First-principles data

FeLa$_{2}$Ba in R$\bar{3}$m by vdW-DF-cx => V/N 33 Å3/atom
LiPt$_{2}$Mn in Fm$\bar{3}$m by DFT-PBEsol (remark: not the ground state) => V/N 13 Å3/atom
B1 uranium monoantimonide by rVV10 => V/N 31 Å3/atom [observed: volume = 29.45 Å³/atom (diffraction)]
orthorhombic strontium molybdenum trioxide, (001) biaxial strain, ε = -0.8% by PET-OMAD-S (machine-learned potential) => V/N 12 Å3/atom